{"formula": "zinc-blende GaP", "sg": "F-43m", "case": "(110) surface, 13.5 Å film", "measured": "electron affinity 3.74 eV ((110) face, photoemission ionisation energy less the band gap)", "xc": "HSE06@PBE", "electron affinity [eV]": 4.14}
{"formula": "Zr3SeS5", "case": "two-dimensional crystal", "xc": "PBE", "electron affinity [eV]": 5.24}
{"formula": "rock-salt CsCl", "case": "(110) facet, 7.3 Å thick layer", "xc": "r2SCAN+rVV10", "electron affinity [eV]": 0.96}
{"formula": "ordered GeS0.5Se0.5", "case": "two-dimensional crystal", "xc": "HSEsol", "electron affinity [eV]": 3.14}